Computed values

formula	symmetry	case	method	volume [Å^3/atom]	experiment
AlBSO6	No. 1	-	DFT-HSE06	14	-
NaGdTiO4	No. 40	-	r2SCAN+U	15	-
cesium chloride (CsCl)	No. 187	-	r2SCAN+rVV10	41	CsCl (Pm-3m): volume = 35.04 Å³/atom (diffraction)
Mn4FeIr	No. 99	-	DFT-r2SCAN	14	-
Zn(IO3)(OH)	No. 9	-	r2SCAN+D4	14	-
Ca3AgRuO6	R-3c	-	DFT-r2SCAN	13	-
ZrGa4	No. 139	-	DFT-PBE	18	-
TiMoAs2	No. 26	-	DFT-r2SCAN	17	-
Cu4PtO5	P2/m	-	DFT-r2SCAN	11	-
NbAl4C4	R3m	no spin	DFT-r2SCAN	11	-
Th2CTe2	No. 166	-	r2SCAN+rVV10	29	-
Cr4SiB4	No. 115	-	DFT-PBE	9	-
CsAg2Br3	No. 63	-	r2SCAN+rVV10	33	-
BaAlF5	Cmcm	-	DFT-r2SCAN	15	BaAlF5 (P212121): volume = 13.55 Å³/atom (diffraction)
Y2Co15Ni2	No. 12	-	DFT-r2SCAN	13	-
Ti5InC4	No. 166	-	DFT-r2SCAN	12	-